| crystal | space group | method | result | measured |
|---|---|---|---|---|
| TcNa2F6 | No. 164 | hybrid DFT (HSE06) | calculated smallest valence-to-conduction band separation at the same k-point 4.44 eV | - |
| NbLiO3 | No. 99 | hybrid DFT (HSE06) | calculated smallest valence-to-conduction band separation at the same k-point 4.15 eV; calculated SOC-corrected band gap 3.44 eV | NbLiO3 (R3c): smallest direct gap = 4.12 eV (optical absorption), band gap = 4.19 eV (ultraviolet reflectivity) |
| Ca2SrCl6 | No. 162 | hybrid DFT (HSE06) | calculated smallest valence-to-conduction band separation at the same k-point 6.98 eV; calculated SOC-corrected band gap 6.97 eV | - |
| MnNa6Se4 | No. 186 | hybrid DFT (HSE06) | calculated smallest valence-to-conduction band separation at the same k-point 2.62 eV | - |